orthorhombic Mg-Cu-Al compound MgCuAl2 (Cmcm, No. 63) | PBEsol | heat of formation -0.18 eV atom⁻¹; vs observed: formation enthalpy = -63.3 kJ/mol
orthorhombic gallium oxychloride (Pca2_1, No. 29) | r2SCAN+rVV10 | heat of formation -1.80 eV atom⁻¹
LiPdH3 (Pm-3m) | PBEsol | heat of formation -0.35 eV atom⁻¹
monoclinic lithium yttrium oxide Li2Y3O5 (C2/m, No. 12) | PBEsol | heat of formation -2.93 eV atom⁻¹
monoclinic CuAsP (P2_1/c, No. 14) | r2SCAN | heat of formation -0.08 eV atom⁻¹
monoclinic cesium nickel selenide Cs2NiSe4 (C2/m, No. 12) | r2SCAN+rVV10 | heat of formation -0.83 eV atom⁻¹
orthorhombic calcium technetium phosphide CaTc4P2 (Cmmm, No. 65) | r2SCAN | heat of formation -0.66 eV atom⁻¹
orthorhombic lanthanum hydroxycarbonate (P2_12_12_1, No. 19) | r2SCAN+rVV10 | heat of formation -2.40 eV atom⁻¹
Ra2MgPdH6 (Fm-3m) | r2SCAN | heat of formation -0.40 eV atom⁻¹
KCu4AuS2 (P4/mmm) | r2SCAN | heat of formation -0.39 eV atom⁻¹
MgHfAl2 (P4/mmm) | r2SCAN | heat of formation -0.29 eV atom⁻¹
hexagonal Th-Ni-Al compound ThNiAl (P-62m, No. 189) | PBEsol | heat of formation -0.59 eV atom⁻¹